Computed values

Compound & Space group & Case & Method & Remark & Result & measured \\
\hline
Fe3Ag & Pm-3m & - & PET-OMat-S (machine-learned potential) & - & shear modulus (Hill average) 29.34 GPa; Young's modulus (Hill average) 81.73 GPa; elastic constant C11 136.0 GPa; elastic constant C12 122.4 GPa; elastic constant C44 68.62 GPa; Poisson's ratio (Hill average) 0.393 & - \\
In$_3$Cu$_5$O$_4$ & #12 & - & PBEsol & - & density of states within about 0.4 eV of the Fermi level 0.211 states/eV per atom & - \\
K$_4$ZnP$_2$ & #166 & -0.5% isotropic strain within the (0001) plane & PBE & - & volume 33.9 Å³ per atom & unstrained K4ZnP2 (R-3m): volume = 34.53 Å³/atom (diffraction) \\
Zr$_3$NbO$_8$ & #47 & - & PBE & doubtful & density of states within about 0.4 eV of the Fermi level 0.329 states/eV per atom & - \\
RuMnO$_4$ & #47 & -1% isotropic strain within the (001) plane & PBEsol & - & density of states within about 0.4 eV of the Fermi level 0.541 states/eV per atom; largest spin moment on one atom 2.473 μB; energy relative to the unstrained cell 4.099 meV/atom; mean in-plane stress, positive in tension -6.372 GPa & - \\
CaPdF$_4$ & #140 & - & PBEsol & - & mean electron effective mass 1.63 electron masses & - \\
SiC & #194 & - & RPBE+D3 & - & volume 8.5 Å³ per atom & SiC (R3m): volume = 10.33 Å³/atom (diffraction) \\
HfMoN$_2$ & #12 & - & r2SCAN+rVV10 & doubtful: it includes the strain energy of another functional's geometry & formation energy -1.32 eV per atom & - \\
In$_3$ScAl$_2$N$_6$ & #157 & - & PBE & - & theoretical smallest direct gap 1.252 eV & - \\
AgH$_4$AsO$_4$ & #10 & - & vdW-DF2 & doubtful: it includes the strain energy of another functional's geometry & formation energy -0.76 eV per atom & - \\
Hf2ZrSnSe8 & I-42m & - & MACE-MPA-0+D3(BJ) (machine-learned potential) & - & formation energy -0.95 eV per atom & - \\
Sn$_5$GeSi$_4$ & #44 & - & LDA & - & lowest optical phonon at the zone centre (negative if imaginary) 53.24 cm⁻¹ & - \\
PbSnSSe & #160 & - & PET-OMat-S (machine-learned potential) & - & elastic constant C44 14.07 GPa; Poisson's ratio (Hill average) 0.326; longitudinal speed of sound in a polycrystal 2.942 km/s; transverse speed of sound in a polycrystal 1.496 km/s; elastic Debye temperature 165.4 K & - \\
Ba2LaNbO6 & C2/m & -1.2% biaxial strain in the (001) plane & r²SCAN & - & theoretical smallest direct gap 3.753 eV & - \\
Y$_2$Sc$_2$InN$_5$ & #1 & 63% unlike-species pairs, P1 ordering & LDA & doubtful: it includes the strain energy of another functional's geometry & energy relative to the C2/m order 5.398 meV/atom & - \\
wurtzite GaN & - & - & HSE03 & - & theoretical smallest direct gap 3.011 eV & band gap = 3.4 eV (2H) \\
RuFeCSe & - & 2D form & PBEsol & - & work function 4.71 eV & - \\
CdZnSSe & #156 & -1.5% isotropic strain within the (11$\bar{2}$0) plane & r²SCAN & - & strain normal to the (11-20) plane 1.628 % & - \\
Ti4GaAlC2 & P-6m2 & - & PBEsol & - & volume 13.5 Å³ per atom & - \\
ScNi$_2$Se$_3$F & #187 & - & PET-OMat-S (machine-learned potential) & - & volume 17.0 Å³ per atom & - \\
CrBiMoSb$_3$ & #6 & +2.4% [100] uniaxial strain & PBE & - & theoretical band gap 0.00 eV & - \\
Sr$_3$HfTiO$_7$ & #107 & -2.4% [100] uniaxial strain & PBEsol & - & energy relative to the unstrained cell 7.453 meV/atom; uniaxial stress, positive in tension -6.949 GPa & - \\
WZ InAs & - & -2% [1$\bar{1}$00] uniaxial strain & PBE & - & lattice constant a 4.312 Å; lattice constant c 7.197 Å; density 5.364 g/cm³; mean distance to the nearest neighbour 2.660 Å; shortest distance from As to its first shell of neighbours 2.660 Å; longest distance from As to its first shell of neighbours 2.685 Å & unstrained InAs (wurtzite, P63mc): a = 4.274 Å; unstrained InAs (zincblende, F-43m): density = 5.667 g/cm³ \\
SnGeO$_4$ & #31 & - & GLLB-SC & - & mean electron effective mass 0.23 electron masses & - \\